Computed values

When CoAsP (P2_1, #4) is calculated with PBE, the calculated direct gap E_g,dir is 0.390 eV.

When FeHfGe (P-62m, #189) ((10-10)-plane biaxial strain: -2%) is calculated with PBEsol, the c is 3.611 angstrom, the density is 11.81 g/cm^3, the mean nearest-neighbor separation is 2.485 angstrom, the minimum distance from Fe to its nearest neighbors is 2.362 angstrom, the first-shell Fe bond distance (max.) is 2.973 angstrom and the strain component in the direction normal to (10-10) is 1.896 %. When unstrained FeHfGe (ZrNiAl type, P-62m) is measured, a = 6.558, c = 3.721 Å (X-ray diffraction).

We ran LDA on CSi3 (P3m1, #156) and found that its volume is 14.1 Å³/atom.

We ran MS2 on Sn5SiGe6 (P3m1, #156) ((11-20)-plane biaxial strain: -2%) and found that its mean in-plane stress (negative in compression) is -2.608 GPa.

We ran rev-vdW-DF2 on WZrHfSe6 (P3m1, #156) and found that its DOS near E_F (about ±0.2 eV) is 0.265 states/eV per atom.

We ran AM05 on Al3Ag (Cmmm, #65) and found that its volume is 16.2 Å³/atom.

When ScTe (Fm-3m, #225) is calculated with LDA, the DOS near E_F (about ±0.2 eV) is 0.689 states/eV per atom and the mean magnitude of the group velocity on the Fermi surface is 5.975 10⁵ m/s.

We ran SevenNet-0+D3(BJ) (machine-learned potential) on Mo2SSe3 (P3m1, #156) ((0001)-plane biaxial strain: -1.5%) and found that its E_strain is 6.267 meV atom⁻¹ and its mean in-plane stress (negative in compression) is -3.515 GPa.

We ran PBEsol on GaIn2BiO6 (R3, #146) and found that its formation enthalpy is -1.60 eV per atom.

We ran r²SCAN on NbTaAl2O8 (Pnc2, #30) ((100)-plane biaxial strain: +1.5%) and found that its electron effective mass is 1.15 mₑ.

When AlGa2InSb4 (R3m, #160) is calculated with PBEsol, the C44 is 23.95 GPa, the VRH Poisson's ratio is 0.272, the empirical Vickers hardness estimate is 3.992 GPa, the polycrystalline longitudinal elastic wave velocity v_l is 4.001 km s⁻¹, the transverse sound velocity v_t of the polycrystalline aggregate is 2.239 km s⁻¹ and the Debye temperature derived from elastic moduli is 238.2 K.

We ran PBE0@PBE on a sheet of Ge2BiSb3Te8 (+1.5% biaxial strain in its plane) and found that its calculated direct gap E_g,dir is 1.341 eV.

When Ni4GeSi3 (Pm) (+2.25% shear strain between [001] and [100]) is calculated with PET-OMat-S (machine-learned potential), the E_strain is 2.285 meV atom⁻¹ and the shear stress τ is 2.611 GPa.

When RuNiSi2 (P4/mmm) (at 6 GPa) is calculated with PBE, the volume is 11.7 Å³/atom.

When Pt2MoSi3 (Pmc2_1, #26) (+3% [100] uniaxial strain, lateral dimensions fixed) is calculated with r²SCAN, the mean nearest-neighbor separation is 2.452 angstrom, the minimum distance from Si to its nearest neighbors is 2.395 angstrom and the first-shell Si bond distance (max.) is 2.780 angstrom.

When post-perovskite IrCaO3 is calculated with SevenNet-0 (machine-learned potential), the formation enthalpy is -1.71 eV per atom.

When Sn2Sr2As3Cl3 (Cm, #8) is calculated with MACE-MPA-0 (machine-learned potential), the formation enthalpy is -1.08 eV per atom.

We ran LDA on FePS3 (C2/m, #12) (+2.25% equibiaxial strain in (001), other strain components zero) and found that its magnetic moment is 0.80 μ_B/atom.

When VMo3S7Se (P3m1, #156) ((0001)-plane biaxial strain: -1%) is calculated with LDA (remark: doubtful), the volume is 16.6 Å³/atom.

When Pb2O3 (P2_1/c, #14) is calculated with PBE, the volume is 16.4 Å³/atom. Experiment gives it a volume of 15.28 Å³/atom (diffraction).

When MoAsBr (R3m, #160) (P = 1 GPa) is calculated with PBEsol0, the calculated direct gap E_g,dir is 2.083 eV.

We ran PBEsol on SnSi6Ge7 (C2, #5) ((100)-plane biaxial strain: +0.5%) and found that its first-shell Si bond distance (max.) is 2.427 angstrom and its strain component in the direction normal to (100) is -0.348 %.

When AlAuFeMn (F-43m, #216) is calculated with RPBE (remark: doubtful: it includes the strain energy of another functional's geometry), the formation enthalpy is -0.09 eV per atom.

We ran AM05 on ZnP4 (P21/c) (remark: doubtful: the gap is so narrow that the bands may be crossed or inverted) and found that its calculated direct gap E_g,dir is 0.291 eV.

When Y6ScInN8 (C2/m) is calculated with PET-OMat-S (machine-learned potential), the volume is 14.1 Å³/atom.

We ran r²SCAN on Sn2S3Se (Imm2, #44) (uniaxial strain ∥ [100]: +2.4%) and found that its volume is 24.9 Å³/atom.

When AlCuCo2 (Pmmm, #47) (at the lattice parameters of Ta2CuAl) is calculated with WC, the calculated bandgap energy is 0.00 eV.

When GeZn5O6 (P3m1, #156) is calculated with PBEsol, the calculated direct gap E_g,dir is 0.759 eV.

When HfGeO4 (P-4m2) is calculated with GW (G₀W₀@LDA), the calculated bandgap energy is 2.11 eV.

We ran PBE on Mo3VTe8 (P-6m2) (+3% biaxial strain in the (0001) plane) and found that its magnetic moment is 0.07 μ_B/atom.

We ran r²SCAN on Ga6SbBi5 (Pmm2, #25) (uniaxial strain ∥ [100]: +2.4%) and found that its DOS near E_F (about ±0.4 eV) is 0.078 states/eV per atom, its E_strain is 3.291 meV atom⁻¹ and its uniaxial stress (tension positive) is 1.467 GPa.

When NiMnInAl (P4/mmm, #123) ((001)-plane biaxial strain: +3%) is calculated with r²SCAN, the DOS near E_F (about ±0.2 eV) is 0.451 states/eV per atom, the spin polarisation of the electronic states near the Fermi level is -15.47 % and the maximum spin magnetic moment on a single atom is 3.454 Bohr magnetons.